First-principles data

Crystal & Space group & System & Method & Remark & Result & measured \\
\hline
AgV$_4$S$_8$ & I-4m2 & (0 0 1) surface, 9.6 Å thick layer & HSE06 & - & average DOS within approximately ±0.2 eV of the Fermi level 0.077 states/eV per atom; spin polarization around the Fermi energy -6.17 %; maximum atom-resolved spin moment 1.686 μB & - \\
Zn$_4$AsP$_7$ & P1 & - & HSE06 & - & theoretical E$_{gap}$ 2.00 eV & - \\
Ta2Rh2In & - & (001) film, about 8 Å thick (on the ordered crystal's own axes), with Nb for the outermost Ta & HSE06 & - & theoretical E$_{gap}$ 0.00 eV & - \\
AlIn$_3$As$_3$Sb & Pmm2 & S$_{\mathrm{Sb}}$ center, 1/4 substitution & PET-OMAD-S (machine-learned potential) & - & ΔE$_{sub}$ -1.00 eV & - \\
SnRu$_5$Hf$_4$ & P4/mmm & (1 1 0) surface, 9.1 Å thick layer & PBEsol & - & theoretical E$_{gap}$ 0.00 eV & - \\
In6GaBi & P4/mmm & neutral Bi-on-Ga antisite, 32-atom cell, from the pure elements & LDA & doubtful: it includes the strain energy of another functional's geometry & E$_{form}$ 0.00 eV & - \\
HHgOF & P2$_1$2$_1$2$_1$ & N$_{\mathrm{O}}$ center, 1/8 substitution & HSE06+D3(BJ) & doubtful: it includes the strain energy of another functional's geometry & ΔE$_{sub}$ 4.01 eV & - \\
NiRu$_3$La$_2$ & R-3m & - & SevenNet-l3i5 (machine-learned potential) & - & E$_{form}$ -0.22 eV/atom & - \\
Na2US3 & C2/m & (010) surface, 11.9 Å film & HSE06 & - & magnetic moment per atom 0.33 Bohr magnetons per atom & - \\
Hf5AlPb2 & I4/mcm & (101) surface, 12.3 Å film & optPBE-vdW & - & average DOS within approximately ±0.2 eV of the Fermi level 0.973 states/eV per atom & - \\
Al$_2$Zn$_2$La & I4/mmm & Ge$_{\mathrm{Al}}$ center, 1/10 substitution & r2SCAN & - & ΔE$_{sub}$ 0.08 eV & - \\
Al$_2$B$_3$As$_3$Sb$_2$ & Imm2 & (0 1 0) surface, 3.7 Å thick layer & rev-vdW-DF2 & doubtful: it includes the strain energy of another functional's geometry & surface energy σ 0.71 J m⁻² & - \\
Mo$_2$C (dimolybdenum carbide) & Pnnm & (0 1 0) surface, 10.4 Å thick layer & optB88-vdW & - & average DOS within approximately ±0.2 eV of the Fermi level 0.650 states/eV per atom & - \\
Mn$_3$P & Cmcm & - & r2SCAN & not the ground state & average DOS within approximately ±0.2 eV of the Fermi level 0.626 states/eV per atom; spin polarization around the Fermi energy -12.67 %; maximum atom-resolved spin moment 3.591 μB & - \\
Ca$_2$SrTeO$_6$ & R-3 & H$_{\mathrm{O}}$ center, 1/18 substitution & DD-r2SCANH & - & theoretical E$_{gap}$ (HOMO-LUMO) 2.966 eV; cell spin magnetic moment 1 μB; maximum atom-resolved spin moment 0.142 μB & - \\
PdZrMg & P31m & Ta$_{\mathrm{Zr}}$ center, 1/9 substitution & r2SCAN & - & cell parameter a 7.361 Å; cell parameter along the c axis 3.601 Å; mean dopant–neighbour distance over the 11 closest atoms 2.946 Å; per-atom volume change ΔV/V$_0$ -1.128 % & - \\
A15 Cr$_3$Ge & - & - & LDA & - & average DOS within approximately ±0.4 eV of the Fermi level 0.732 states/eV per atom & - \\
In$_3$Au$_3$Sb & R-3 & Cd$_{\mathrm{In}}$ center, 1/12 substitution & r2SCAN & doubtful: it includes the strain energy of another functional's geometry & ΔE$_{sub}$ 0.07 eV & - \\
Pb$_3$Ba & R-3m & - & rev-vdW-DF2 & - & theoretical E$_{gap}$ 0.00 eV & band gap 0 eV (a metal, no gap) \\
L10 PtCo & P4/mmm & As$_{\mathrm{Co}}$ center, 1/16 substitution & PBEsol & doubtful & cell spin magnetic moment 33.15 μB & - \\
SnCo$_4$Sc$_5$ & P4/mmm & - & r2SCAN & doubtful: it relaxed to a cell whose proportions differ from the given one's by over 8% & stiffness matrix element C13 63.20 GPa; stiffness matrix element C33 152.8 GPa; stiffness matrix element C44 60.00 GPa; maximum atom-resolved spin moment 1.339 μB; ν (Hill average) 0.246; polycrystalline longitudinal elastic wave velocity v$_l$ 5.457 km/s & - \\
NiAl2O4 & I41/amd & In substituting for Al, 1 in 8 & PBEsol & - & ΔE$_{sub}$ 4.38 eV & - \\
Nb$_5$Ta$_4$Ti & P4/mmm & (1 1 0) surface, 9.3 Å thick layer & r2SCAN+SOC & doubtful: it includes the strain energy of another functional's geometry & surface energy σ 2.28 J m⁻² & - \\
Cu$_2$RhTi & I4/mmm & (1 0 0) surface, 3.6 Å thick layer & PBEsol & - & average DOS within approximately ±0.2 eV of the Fermi level 0.858 states/eV per atom & - \\